Simulation summary

Within HSE, Al<sub>Zn</sub> (site 2 of 3) in Hg<sub>5</sub>Zn<sub>3</sub>Te<sub>8</sub> (space group P1, no. 1) (1 out of 6) is found to have a theoretical widest gap near the Fermi level of 0.404 eV and a theoretical gap between filled and empty levels of 0.000 eV.

In5Al2P7 (space group P1) was studied in HSE, where its theoretical widest gap near the Fermi level equals 2.031 eV and its theoretical gap between filled and empty levels equals 2.031 eV.

Tl<sub>K</sub><sup>0</sup> in KTl<sub>2</sub>TaSe<sub>4</sub> (space group I-42m, no. 121) (32-atom host supercell) was studied in GGA-PBEsol, where its theoretical widest gap near the Fermi level equals 1.995 eV and its theoretical gap between filled and empty levels equals 1.995 eV.

Within HSE, F<sub>O</sub> (site 4 of 5) in Y<sub>4</sub>HfZrO<sub>10</sub> (space group P-1, no. 2) (1 out of 20) is found to have a theoretical widest gap near the Fermi level of 4.291 eV, a theoretical gap between filled and empty levels of 1.502 eV, a net spin moment of the cell of 1 μB and a largest spin moment on one atom of 0.202 μB.

Within DD-RSH-CAM, In<sub>2</sub>Al<sub>3</sub>PSb<sub>4</sub> (space group Imm2, no. 44) is found to have a theoretical widest gap near the Fermi level of 0.914 eV and a theoretical gap between filled and empty levels of 0.914 eV.

Ga<sub>Zn</sub> in Mg<sub>2</sub>ZnAs<sub>2</sub> (space group P3m1, no. 156) (1 out of 6) was studied in mBJ, where its theoretical widest gap near the Fermi level equals 0.820 eV and its theoretical gap between filled and empty levels equals 0.000 eV.

Within HSE, Lu<sub>Y</sub><sup>0</sup> (site 1 of 2) in La<sub>3</sub>Y<sub>2</sub>LuO<sub>9</sub> (space group P3m1, no. 156) (30-atom host supercell) is found to have a theoretical widest gap near the Fermi level of 3.133 eV and a theoretical gap between filled and empty levels of 3.133 eV.

As<sub>O</sub> in AcOH (space group F-43m, no. 216) (1 out of 8) was studied in GGA-PBEsol, where its theoretical widest gap near the Fermi level equals 1.966 eV and its theoretical gap between filled and empty levels equals 0.000 eV.

Within r²SCAN+rVV10, Pt substituting for Te (6-fold site) in Te4O9 (space group R-3) (1 in 8) is found to have a theoretical widest gap near the Fermi level of 2.083 eV and a theoretical gap between filled and empty levels of 0.000 eV.

Within GW (G0W0@r²SCAN), Se<sub>O</sub> (4-fold site) in Ba<sub>4</sub>Ta<sub>2</sub>O<sub>9</sub> (space group P6<sub>3</sub>/m, no. 176) (1 out of 18) is found to have a theoretical widest gap near the Fermi level of 5.179 eV and a theoretical gap between filled and empty levels of 5.179 eV.

Within GGA-PBEsol, Cu<sub>Ca</sub> in Ca<sub>3</sub>UO<sub>6</sub> (space group R-3, no. 148) (1 out of 12) is found to have a theoretical widest gap near the Fermi level of 0.826 eV and a theoretical gap between filled and empty levels of 0.778 eV.

Within r²SCAN+D4, Sb substituting for Si in SiS2 (space group P21/c) (1 in 12) is found to have a theoretical widest gap near the Fermi level of 1.732 eV and a theoretical gap between filled and empty levels of 0.651 eV.

Within HSE, tetragonal SrTiO<sub>3</sub> (space group I4/mcm, no. 140) is found to have a theoretical widest gap near the Fermi level of 3.383 eV and a theoretical gap between filled and empty levels of 3.383 eV. In the lab, it shows a band gap of 3.26 eV (perovskite, single crystal, 3 K, optical absorption).

Within DD-r²SCANH, Mn<sub>Cd</sub> (site 3 of 3) in Mg<sub>2</sub>Cd<sub>3</sub>S<sub>4</sub>Se (space group R3m, no. 160) (dopant: Mn, 16.7%) is found to have a theoretical widest gap near the Fermi level of 2.923 eV, a theoretical gap between filled and empty levels of 2.923 eV, a net spin moment of the cell of 5 μB and a largest spin moment on one atom of 4.546 μB.

Within rVV10, AlPS<sub>2</sub>Se<sub>2</sub> (space group P222, no. 16) is found to have a theoretical widest gap near the Fermi level of 1.256 eV and a theoretical gap between filled and empty levels of 1.256 eV.

Fe<sub>Mn</sub> in cubic perovskite TlMnCl<sub>3</sub> (space group Pm-3m, no. 221) (1 out of 6) was studied in HSE (remark: doubtful), where its theoretical widest gap near the Fermi level equals 3.849 eV.

YCu<sub>2</sub>BiO<sub>2</sub>Se<sub>2</sub> (space group P4mm, no. 99) was studied in HSE, where its theoretical widest gap near the Fermi level equals 1.414 eV and its theoretical gap between filled and empty levels equals 1.414 eV.

Ir<sub>Zn</sub> (site 2 of 2) in alpha-Zn<sub>3</sub>V<sub>2</sub>O<sub>8</sub> (1 out of 6) was studied in DD-r²SCANH, where its theoretical widest gap near the Fermi level equals 1.516 eV, its theoretical gap between filled and empty levels equals 0.000 eV, its net spin moment of the cell equals 1 μB and its largest spin moment on one atom equals 0.442 μB. As measured, undoped Zn3V2O8 (Cmce) has a band gap of 2.96 eV (powder, UV-vis absorption edge with integrating sphere).

LiBH4 (space group Ama2) was studied in r²SCAN, where its theoretical widest gap near the Fermi level equals 5.874 eV and its theoretical gap between filled and empty levels equals 5.874 eV.

Sb substituting for Ge in SiGe (space group Pnnm) (1 in 16) was studied in GGA-PBEsol, where its theoretical widest gap near the Fermi level equals 0.461 eV and its theoretical gap between filled and empty levels equals 0.000 eV. In experiments on Si0.5Ge0.5 (alloy, amorphous), the optical gap is 1.43 eV (film, hydrogenated a-Si,Ge:H, about 50 at.% Ge, magnetron sputtered, Tauc plot).

y-Y<sub>2</sub>Si<sub>2</sub>O<sub>7</sub> was studied in HISS, where its theoretical widest gap near the Fermi level equals 8.123 eV and its theoretical gap between filled and empty levels equals 8.123 eV.

Sn<sub>Zn</sub> in wurtzite ZnSe (space group P6<sub>3</sub>mc, no. 186) (1 out of 18) was studied in GGA-PBEsol (remark: doubtful), where its theoretical widest gap near the Fermi level equals 0.532 eV. Experimentally, undoped ZnSe (wurtzite, P63mc) has a band gap of 2.83 eV (300 K, direct).

V<sub>Ga</sub><sup>0</sup> (site 5 of 5) in InGa<sub>5</sub>As<sub>3</sub>Sb<sub>3</sub> (space group Pmm2, no. 25) (24-atom host supercell) was studied in HSE, where its theoretical widest gap near the Fermi level equals 0.400 eV and its theoretical gap between filled and empty levels equals 0.000 eV.

Within mBJ, Cl<sub>S</sub> (site 1 of 3) in Zn<sub>2</sub>SSe (space group Pm, no. 6) (1 out of 6) is found to have a theoretical widest gap near the Fermi level of 2.809 eV and a theoretical gap between filled and empty levels of 0.000 eV.